formula  symmetry  case  method  remark  result  lab value
tetragonal LaAsO<sub>4</sub> (lanthanum orthoarsenate)  I4<sub>1</sub>/amd  -  r2SCAN  -  cell volume per atom 15.0 Å³/atom  -
Hf2TiNbN4  Imma  Imma order with 62% unlike pairs  PBE  -  calculated electronic band gap 0.00 eV  -
trigonal TiHf<sub>2</sub>N<sub>3</sub>  P-3m1  -4.5% biaxial strain in the (0001) plane  vdW-DF-cx  -  calculated electronic band gap 0.00 eV  -
2H-indium monoarsenide  -  +2% uniaxial strain along [1-100], other dimensions held  PBE  -  mean nearest-neighbour (NN) spacing 2.695 angstrom; minimum distance from As to its nearest neighbors 2.695 angstrom; distance from arsenic to the furthest atom in its first coordination sphere 2.706 angstrom  -
AlCu  P-6m2  +0.8% biaxial strain in the (0001) plane  PBEsol+D3(BJ)-ATM  -  density of states within about 0.2 eV of the Fermi energy 0.237 states/eV per atom; elastic strain energy 1.167 meV atom⁻¹; mean in-plane stress σ<sub>∥</sub> (positive = tensile) 1.749 GPa  -
SiO2  P6222  -  LDA  -  calculated lowest direct bandgap 5.722 eV  SiO2 (P42/mnm): optical gap = 8.75 eV (single crystal, 290 K, optical absorption threshold)
O3-ScNaO<sub>2</sub>  R-3m  -  PBE  -  theoretical density 3.469 g/cm^3; mean nearest-neighbour (NN) spacing 2.221 angstrom; a-axis lattice constant 3.177 angstrom; lattice constant c 16.41 angstrom; average distance from the Sc site to its 6 nearest neighbors 2.144 angstrom  a = 3.166, c = 16.27 Å (diffraction)
orthorhombic Mo<sub>3</sub>Ti  Cmmm  -  PBEsol  -  calculated electronic band gap 0.00 eV  -
rhombohedral lanthanum manganese oxide  -  -  HSEsol  -  net spin moment 0.80 μB per atom  -
monoclinic ordered Ta<sub>0.5</sub>Nb<sub>0.5</sub>P  Pc  +1% biaxial strain in the (001) plane  PBEsol  -  elastic strain energy 3.626 meV atom⁻¹; mean in-plane stress σ<sub>∥</sub> (positive = tensile) 3.793 GPa  -
cubic WO<sub>3</sub> (tungstia)  Pm-3m  +1% biaxial strain in the (001) plane  PBE  doubtful  average electron effective mass 0.25 mₑ  unstrained WO3 (P21/c): electron mass = 0.9 m_e (298 K, approximate value)
hexagonal Au<sub>4</sub>AgSb  P-6m2  -  PBE  -  E<sub>f</sub> 0.03 eV per atom  -